Calculated properties

Crystal & Symmetry & Case & Functional & Remark & Result & measured \\
\hline
trigonal LiNbO3 & - & - & MACE-MPA-0+D3(BJ) (machine-learned potential) & - & formation energy -2.68 eV per atom & formation enthalpy -1342 kJ/mol (rhombohedral, powder, 298 K, oxide melt solution calorimetry with thermochemical cycle) \\
ScNi4Ag & F-43m & - & DFT-PBEsol & - & lowest optical phonon at the zone centre (negative if imaginary) 135.8 cm⁻¹ & - \\
Sc2InN3 & C2/c & - & evGW0@r2SCAN & - & calculated band gap 2.51 eV & - \\
GaIn3Se4 & R3m & (0001)-plane biaxial strain: +1.5% & HSE06+D3(BJ) & - & calculated smallest direct gap 0.790 eV; energy relative to the unstrained cell 3.490 meV/atom; mean in-plane stress, positive in tension 1.355 GPa & - \\
HfO3Sr & Cmcm & (001)-plane biaxial strain: +1% & DFT-r2SCAN & - & static dielectric constant 38.2 & unstrained HfO3Sr (Pnma): static permittivity 31 (ceramic, at 1 MHz) \\
GeLi2Te3 & Imm2 & - & DFT-HSE06 & - & lowest optical phonon at the zone centre (negative if imaginary) 30.88 cm⁻¹ & - \\
Al2GaN2P & Cm & - & DFT-PBEsol & - & shear modulus (Hill average) 79.58 GPa; Young's modulus (Hill average) 201.3 GPa; Poisson's ratio (Hill average) 0.265; Vickers hardness (empirical estimate) 12.02 GPa; longitudinal speed of sound in a polycrystal 8.113 km/s; transverse speed of sound in a polycrystal 4.590 km/s & - \\
AgCd2InS2Se2 & Fmm2 & lattice parameters set to NaCd2InSe2S2 values & DFT-r2SCAN & doubtful & static dielectric constant 10.6 & - \\
BaCuGe2 & R-3m & - & PET-OMat-S (machine-learned potential) & - & shear modulus (Hill average) 25.78 GPa; Young's modulus (Hill average) 65.50 GPa; elastic constant C11 84.07 GPa; elastic constant C12 35.32 GPa; elastic constant C13 27.13 GPa; elastic constant C33 80.86 GPa & - \\
AsSbSnZn & R3m & - & HSEsol+SOC & - & calculated band gap 0.20 eV & - \\
Ir2CdGa & P4/mmm & - & mBEEF & - & calculated band gap 0.00 eV & - \\
C4MoNbTi6 & R3m & - & DFT-PBEsol & - & volume 12.8 Å³ per atom & - \\